{"formula": "FeCrO3 (iron chromium oxide)", "sg": "#148", "xc": "r2SCAN+U", "mass density [g/cm³]": 5.21, "ΔE vs. competing phases [meV/atom]": 5, "experimental value": "FeCrO3 (R-3c): density 5 g/cm³"}
{"formula": "MnO", "sg": "P42/mnm", "xc": "r2SCAN+U", "calculated VBM–CBM gap [eV]": 1.04, "experimental value": "MnO (Fm-3m): band gap 4.1 eV (powder, O K-edge x-ray emission and absorption)"}
{"formula": "BaCaSiO4", "sg": "#156", "xc": "HSE06 hybrid DFT", "calculated direct gap Eg^dir [eV]": 6.09}
{"formula": "Ca9Sb4As2O2", "sg": "#87", "xc": "r2SCAN+rVV10", "mass density [g/cm³]": 3.91, "ΔE vs. competing phases [meV/atom]": 72, "cohesive energy Ec [eV atom⁻¹]": 4.18}
{"formula": "Co7Si3", "sg": "R-3m", "xc": "r2SCAN meta-GGA", "average volume per atom [Å3/atom]": 10.6}
{"formula": "LiFeO2 (lithium iron(III) oxide)", "sg": "#33", "xc": "r2SCAN+U", "average volume per atom [Å3/atom]": 11.0}
{"formula": "Fe3CrO6", "sg": "R32", "xc": "r2SCAN+U", "epitaxial strain on cobalt (0001) at the optimal symmetry-conserving lattice match [%]": 1.8}
{"formula": "B2 ScRu", "sg": "Pm-3m", "xc": "GGA-PBEsol", "mass density [g/cm³]": 7.64, "density of states at the Fermi level [per eV per atom]": 0.95, "experimental value": "density 7.4 g/cm³ (B2)"}
{"formula": "Ce4Fe3B6", "sg": "R-3m", "xc": "r2SCAN meta-GGA", "maximum magnetic moment on an individual atom [μB]": 3.13, "magnetization [T]": 0.00, "absolute spin polarisation at the Fermi level [%]": 0.0}
{"formula": "spinel AlV2O4", "sg": "#227", "xc": "r2SCAN meta-GGA", "net spin moment [μB/atom]": 0.00}
{"formula": "Li2BaCl4 (lithium barium chloride)", "sg": "#97", "case": "partner: Li(001)", "xc": "PET-OMAD, on a structure that it relaxed and DFT didn't", "interfacial work of adhesion to (001)-oriented lithium, with both relaxation and energies from an ML potential rather than DFT [J/m^2]": 0.25, "wetting ratio with the lithium (001) surface predicted by a machine-learning force field on a geometry optimised by that force field and not by DFT": 0.30, "interface energy with Li(001) from a machine-learned potential (structure relaxed with that potential, not DFT) [J/m^2]": 0.32}
{"formula": "MnTi2Cl6 (manganese titanium chloride)", "sg": "#15", "xc": "r2SCAN+U", "mass density [g/cm³]": 2.76, "ΔE vs. competing phases [meV/atom]": 63}
{"formula": "Bi2Mn2O3Se2", "sg": "#139", "xc": "r2SCAN meta-GGA", "average volume per atom [Å3/atom]": 17.1}
{"formula": "cubic perovskite cesium manganese chloride", "xc": "r2SCAN+U+rVV10", "mass density [g/cm³]": 3.70, "ΔE vs. competing phases [meV/atom]": -18, "experimental value": "CsMnCl3 (CsMnCl3 I (rhombohedral, 9-layer), R-3m): density 3.49 g/cm³ (X-ray density)"}
{"formula": "MgCu2-type ScNi2", "xc": "r2SCAN meta-GGA", "mass density [g/cm³]": 6.71, "ΔE vs. competing phases [meV/atom]": -65, "cohesive energy Ec [eV atom⁻¹]": 4.93, "density of states at the Fermi level [per eV per atom]": 0.63}
{"formula": "RbFeF3 (rubidium iron fluoride)", "sg": "#65", "xc": "r2SCAN+U", "maximum magnetic moment on an individual atom [μB]": 3.49, "magnetization [T]": 0.00, "energy of the lowest non-ferromagnetic order relative to the ferromagnetic state [meV per magnetic atom]": -37, "experimental value": "RbFeF3 (Pm-3m): ordered moment 4.6 μB (for Fe); RbFeF3 (phase not stated): saturation moment per atom 0.103 μB (1.46 K, weak spontaneous moment)"}
{"formula": "Ruddlesden-Popper Ba2ZrO4", "sg": "I4/mmm", "xc": "r2SCAN meta-GGA", "net spin moment [μB/atom]": 0.00}
{"formula": "BaSrAl2O5", "sg": "P4/mmm", "xc": "r2SCAN meta-GGA", "formation energy from the elements [eV atom⁻¹]": -3.11}
{"formula": "Mn5Ni8Cu3Ga4", "sg": "I4mm", "case": "transition: Curie", "xc": "PBE force theorem", "force-theorem Weiss temperature [K]": 707, "magnon bandwidth W (force theorem) [meV]": 133, "magnon stiffness calculated with the force theorem [meV Å²]": 218}
{"formula": "MnMo2Cl6", "sg": "P42/mmc", "xc": "r2SCAN+U", "net spin moment [μB/atom]": 0.00}
{"formula": "intermetallic MnCo", "sg": "#221", "xc": "r2SCAN meta-GGA", "calculated VBM–CBM gap [eV]": 0.00}
{"formula": "CrO (chromium(II) oxide)", "sg": "#131", "xc": "r2SCAN meta-GGA", "calculated direct gap Eg^dir [eV]": 1.05}
{"formula": "Ba2InO3Br", "sg": "#129", "xc": "r2SCAN meta-GGA", "net spin moment [μB/atom]": 0.00}
{"formula": "SrZn(CO3)2", "sg": "#113", "xc": "r2SCAN meta-GGA", "average volume per atom [Å3/atom]": 13.3}
{"formula": "ordered MnAs0.5P0.5", "sg": "#160", "xc": "r2SCAN meta-GGA", "remark": "the magnetic order is undecided", "net spin moment [μB/atom]": 0.00}
{"formula": "LaCoMnO6 (lanthanum cobalt manganese oxide)", "sg": "#149", "xc": "r2SCAN meta-GGA", "remark": "the magnetic order is undecided", "maximum magnetic moment on an individual atom [μB]": 2.28, "magnetization [T]": 0.11, "energy of the lowest non-ferromagnetic order relative to the ferromagnetic state [meV per magnetic atom]": -187.8}
{"formula": "BaCoO2", "sg": "I-42d", "xc": "r2SCAN meta-GGA", "maximum magnetic moment on an individual atom [μB]": 2.33, "magnetization [T]": 0.00, "energy of the lowest non-ferromagnetic order relative to the ferromagnetic state [meV per magnetic atom]": -29}
{"formula": "FeF3 (iron(III) fluoride)", "sg": "#191", "xc": "r2SCAN+U", "maximum magnetic moment on an individual atom [μB]": 4.09, "magnetization [T]": 0.00, "energy of the lowest non-ferromagnetic order relative to the ferromagnetic state [meV per magnetic atom]": -124, "experimental value": "ordered moment 4.07 μB (hexagonal tungsten bronze, for Fe, neutron diffraction); FeF3 (R-3c): saturation magnetisation 0.004 T (300 K, weak net moment of antiferromagnet)"}
{"formula": "KCuCoS2 (potassium copper cobalt sulfide)", "sg": "#119", "xc": "r2SCAN meta-GGA", "calculated VBM–CBM gap [eV]": 0.62}
{"formula": "AlPO4 (aluminium phosphate)", "sg": "#82", "xc": "HSE06 hybrid DFT", "calculated VBM–CBM gap [eV]": 7.66, "experimental value": "AlPO4 (phase not stated): optical gap 8.1 eV"}
{"formula": "LaCoO(BO3)", "sg": "Pm", "xc": "r2SCAN meta-GGA", "average volume per atom [Å3/atom]": 12.1}
{"formula": "KBa4Sb3O", "sg": "I4/mcm", "xc": "r2SCAN+rVV10", "average volume per atom [Å3/atom]": 35.9}